Simulation summary

Q: What does PBEsol give for BaCr2As2 [I4/mmm] (remark: not the ground state)?
A: The total magnetic moment per atom is 0.87 Bohr magnetons per atom.

Q: What does PBEsol give for Zn substituting for Ru in Ru [Fm-3m] (1 in 27)?
A: The a-axis lattice constant is 3.770 Å, the mean dopant-site bond length (CN = 12) is 2.709 Å and the ΔV_atom/V_atom is 0.120 %.

Task: estimate the PBEsol result for potassium tetraselenoantimonate [R3c].
Answer: ΔH_f -0.83 eV per atom

Q: What does r2SCAN give for the FeSi-type rhodium monogermanide (001) surface (thickness t = 7.3 Å)?
A: The E_surf is 1.25 J/m².

Task: estimate the PBE+D3 result for a neutral In monovacancy in wurtzite indium(III) phosphide [P63mc] (supercell size: 36 atoms) (remark: doubtful: the moment doesn't fit the electron count, so bands are partly filled on this k-mesh).
Answer: total magnetic moment per cell 1.498 μB and largest single-site spin moment (m_max) 0.239 μB

Q: What does HSE06@PBE give for an isolated sheet of skippenite (Bi2Se2Te) [R-3m] (1-layer-thick film)?
A: The IP is 6.22 eV.

Q: What does PBEsol give for Zr3CN [R-3]?
A: The K_0 is 198 GPa.

Task: estimate the r2SCAN result for the (0001) surface of β-Sn3N4 [P63/m] (3.5 Å film).
Answer: CBM depth below vacuum 4.73 eV

Q: What does PET-OMAD-S (machine-learned potential) give for PbSnSTe [R3m] (remark: without LO-TO splitting)?
A: The highest optical phonon frequency at Γ is 166 cm⁻¹.

In experiments on NaFeF3 (Pnma), the ordered moment is 4.246 μB (for Fe, 2 K, neutron powder diffraction).
Q: What does HSE06 give for sodium iron trifluoride [Cmcm]?
A: The calculated HOMO-LUMO gap is 3.404 eV and the largest single-site spin moment (m_max) is 3.505 μB.

Task: estimate the HSE06@PBE result for the Pb2Bi2Te5 (010) surface [Cm] (thickness t = 12.7 Å).
Answer: CBM depth below vacuum 3.75 eV

Task: estimate the PBEsol result for a Ta-on-vanadium substitution in VRu2Fe [Fm-3m] (1/8 substitution) (remark: doubtful: the average over energy may be far from the value at the Fermi level itself, and can even change the other way).
Answer: spin polarization near E_F -16.96 %

Q: What does rev-vdW-DF2 give for C11b tungsten silicide?
A: The density of states within about 0.2 eV of the Fermi energy is 0.089 states/eV per atom.

Q: What does MS2 give for Cl substituting for O (site 4 of 4) in Ge3SiO8 [P2/m] (12.5% Cl)?
A: The calculated maximum gap around the Fermi energy is 0.575 eV and the calculated HOMO-LUMO gap is 0.000 eV.

Q: What does r2SCAN give for In5PAs4 [Cm]?
A: The calculated maximum gap around the Fermi energy is 0.246 eV and the calculated HOMO-LUMO gap is 0.246 eV.

Task: estimate the MACE-MPA-0 (machine-learned potential) result for Y4Hf3SnO14 [R-3m].
Answer: atomic volume 13.2 A^3/atom